DFT results

Calculations on La2RuScO6 [P4/mmm] (at 3 GPa) with LAK yield a density of states within about 0.2 eV of the Fermi level of 0.194 states/eV per atom and a spin polarisation near the Fermi level of -98.88 %.

Experimentally, Co (Fm-3m) has a C11 of 225 GPa (298 K). Calculations on Co [Fm-3m] with GGA-PBEsol (remark: doubtful) yield an elastic constant C11 of 326.5 GPa.

Calculations on ordered Ga0.5Al0.5N [P3m1, No. 156] with SevenNet-0 (machine-learned potential) yield a shear modulus (Hill average) of 98.59 GPa, a Young's modulus (Hill average) of 251.6 GPa, an elastic constant C11 of 334.8 GPa, an elastic constant C12 of 143.1 GPa, an elastic constant C13 of 100.1 GPa and an elastic constant C33 of 330.6 GPa.

Experiment gives GaSe (P-6m2) a C33 of 35.1 GPa (Brillouin scattering by Chiang et al.) and a C44 of 10.4 GPa (Brillouin scattering by Chiang et al.). Calculations on GaSe [P-6m2, No. 187] with PBE+D3(BJ) yield an elastic constant C33 of 34.48 GPa and an elastic constant C44 of 10.61 GPa.